compound & space group & case & theory & remark & theoretical band gap E$_{g}$ [eV] & experiment \\
\hline
rhombohedral CoNiSi$_{4}$ & #166 & +1% uniaxial strain along [1-100] & DFT (r2SCAN) & - & 0.00 & - \\
rhombohedral Al$_{2}$AsSb & #160 & +3.6% shear strain between [0001] and [1-100] & PBEsol+D3(BJ) & - & 0.56 & - \\
cubic CoF$_{6}$Ti & #225 & -1.5% biaxial strain in the (001) plane & DFT (r2SCAN) & not the ground state & 0.78 & - \\
Cu2GeS3 & Cc & on the lattice of Cu2GeSe3 & DFT-PBE & doubtful: the gap is so narrow that the bands may be crossed or inverted & 0.08 & unstrained Cu2GeS3 (Cc): band gap = 1.65 eV (powder, 295 K, quantum-efficiency edge) \\
cubic CaHfO$_{3}$ & - & - & HSE06@PBE & - & 5.38 & - \\
orthorhombic NaOTl & #62 & at 8 GPa & DFT (r2SCAN) & - & 1.25 & - \\
rhombohedral BaCdCl$_{2}$F$_{2}$ & #166 & - & HSE06@PBE & - & 5.30 & - \\
tetragonal F$_{4}$PbSr & #129 & - & DFT (LDA) & - & 3.97 & - \\
orthorhombic Al$_{8}$AsPSb$_{6}$ & #38 & +1.8% shear strain between [001] and [100] & mBJ & - & 1.36 & - \\
willemite-II N$_{4}$Si$_{3}$ & - & +1.5% uniaxial strain along [111] & HSE06@PBE & - & 5.47 & unstrained N4Si3 (amorphous): band gap = 5.0 eV (298 K) \\
monoclinic IMn$_{2}$P & #8 & - & hybrid DFT (HSE06) & - & 1.88 & - \\
monoclinic GeO$_{4}$Si & #5 & C2 order with 12% unlike pairs & optB86b-vdW & doubtful: the cells may differ in a second way, such as a distortion that only some of them made, so their differences needn't come from the stated change & 3.49 & - \\
calcite-type CNiO$_{3}$ & - & spins alternating (10-10) planes & DFT (r2SCAN) & - & 2.58 & - \\
cubic In$_{2}$Mn$_{2}$O$_{7}$ & #227 & no spin & SCAN & - & 0.00 & - \\
wurtzite GaP & - & +1.5% uniaxial strain along [1-100], other dimensions held & HSE06@PBE & - & 1.98 & GaP (P63mc): band gap = 2.19 eV (nanostructure, film, 10 K, photoluminescence excitation) \\
anatase-type O$_{2}$Sn & - & - & GW (G0W0 from PBE) & - & 3.12 & O2Sn (phase not stated): band gap = 3.5 eV (approximate value, undoped n-type) \\
In2GaP3 & I-4m2 & -3% biaxial strain in the (001) plane & GW (G0W0 from PBE) & - & 1.58 & - \\
S$_{5}$TeW$_{3}$ & - & 2D slab & hybrid DFT (HSE06) & - & 2.22 & - \\
eta carbide (CFe$_{2}$) & - & +3% biaxial strain in the (100) plane & BLYP & - & 0.00 & - \\
NaNbO3 & R3c & +1.6% biaxial strain in the (0001) plane & DFT-PBEsol & - & 2.64 & unstrained NaNbO3 (Pbcm): band gap = 3.4 eV (approximate typical value) \\
GaNbC2 & P63mc & - & hybrid DFT (HSE06) & - & 0.72 & - \\
monoclinic Mo$_{4}$Se$_{7}$Te & #6 & +4.5% biaxial strain in the (001) plane & GW (G0W0 from PBE) & - & 0.66 & - \\
SrNbSbS6 & P312 & +1.5% uniaxial strain along [0001] & r2SCAN+rVV10+SOC & - & 0.19 & - \\
Si6Ge5Sn & P3m1 & +2% uniaxial strain along [0001] & rev-vdW-DF2 & - & 0.00 & - \\